First-principles data

Formula	Space group	System	Functional	Remark	Result	experiment
LuInScAlO₆	R3	neutral antisite Al on the Sc sublattice, 40-atom cell, from the pure elements	PET-OMat-S+D3(BJ) (machine-learned potential)	-	defect formation energy 1.97 eV	-
4H-SnS2	P63mc	sheet, 1 layer	PBE+D3(BJ)	-	energy of cleavage 0.31 J m⁻²	-
pyrite-type PtP₂(001) slab	Pa3̄	5.7 Å film	DFT-PBEsol	-	ionisation energy 5.43 eV	-
HfZrGe2O8	I-4	neutral Hf-on-Ge antisite (site 1 of 2), 24-atom cell	DFT-PBE	-	calculated maximum gap around the Fermi energy 4.023 eV; calculated energy gap between occupied and unoccupied states 4.023 eV	-
TaMoS₂Te₂	P3m1	P-on-S substitution (next to 3 Mo), 1 in 8	PBE+D3(BJ)	doubtful: the cells may differ in a second way, such as a distortion that only some of them made, so their differences needn't come from the stated change	density of states within about 0.4 eV of the Fermi energy 0.477 states/eV per atom	-
Co₃Pt(111) slab	Pm3̄m	8.3 Å film	DFT-PBEsol	-	surface energy per unit area 2.20 J m⁻²	-
LiInAsCl	R3m	(11-20) surface, 4.2 Å film	PBE+D4	-	ionisation energy 5.36 eV	-
Cu3Au-type Ni₃Pt	-	-	DFT-PBEsol	-	cell volume per atom 11.7 Å3/atom	-
AgSn₂(111) slab	Fm3̄m	15.7 Å film	optB86b-vdW	-	workfunction 4.30 eV	-
K₂MoO₄	P1̄	Ba-on-K substitution (site 2 of 2), 1 in 8	DFT (LDA)	-	total magnetic moment per cell 0.954 Bohr magnetons; highest spin moment of any atom 0.500 Bohr magnetons	-
antiferrodistortive SrTiO₃	-	-	DFT-PBE	-	cell volume per atom 12.3 Å3/atom	volume = 11.84 Å³/atom (diffraction)
SnSiO₄(110) slab	I4₁/amd	4.6 Å film	HSE06@PBE	-	EA 5.93 eV	-
NaInF₄(112̄0) slab	R3̄m	7.8 Å film	DFT-PBE	-	surface energy per unit area 0.30 J m⁻²	-
rhombohedral LaAlO3	R-3c	-	LAK	-	E_f -3.67 eV/atom	formation enthalpy = -1801.6 kJ/mol (perovskite, 298 K)
HfTiN	Cmmm	-	MACE-MPA-0 (machine-learned potential)	-	E_f -1.32 eV/atom	-
PdPtCu₆	Fm3̄m	-	DFT-PBEsol	-	density of states within about 0.4 eV of the Fermi energy 0.373 states/eV per atom	-